NbMo [Cmmm, orthorhombic], +3% biaxial strain in the (100) plane, other dimensions held by r2SCAN (remark: without LO-TO splitting) -> highest optical phonon frequency at Γ 208 1/cm
α-CsPbBr₃, -1.6% uniaxial strain along [111] by SevenNet-l3i5 (machine-learned potential) (remark: without LO-TO splitting) -> highest optical phonon frequency at Γ 76 1/cm
SiO₂ [P6₂22, hexagonal] by PET-OMat-S (machine-learned potential) (remark: without LO-TO splitting) -> highest optical phonon frequency at Γ 1167 1/cm; vs experiment: SiO2 (P42/mnm): highest zone-centre phonon = 966.2 cm⁻¹ (Raman)
ZrNbN₂ [P4/mmm, tetragonal], +2.4% biaxial strain in the (001) plane by MACE-MPA-0 (machine-learned potential) (remark: without LO-TO splitting) -> highest optical phonon frequency at Γ 413 1/cm
NbC [P-6m2, hexagonal] by optB88-vdW (remark: without LO-TO splitting) -> highest optical phonon frequency at Γ 475 1/cm; vs experiment: NbC (Fm-3m): zone-centre TO phonon = 17 THz (zone-centre optical mode, TO and LO not distinguished)
Si8C3Ge5 [Pm] by PET-OMat-S (machine-learned potential) (remark: without LO-TO splitting) -> highest optical phonon frequency at Γ 743 1/cm
cinnabar HgTe, -0.5% biaxial strain in the (0001) plane by PBE (remark: without LO-TO splitting) -> highest optical phonon frequency at Γ 167 1/cm; vs experiment: HgTe (zinc blende, F-43m): highest zone-centre phonon = 116 cm⁻¹ (film, 1.5 K, resonant Raman scattering)
cubic RbCdF₃ [Pm-3m, cubic] by PBE+D4 (remark: without LO-TO splitting) -> highest optical phonon frequency at Γ 398 1/cm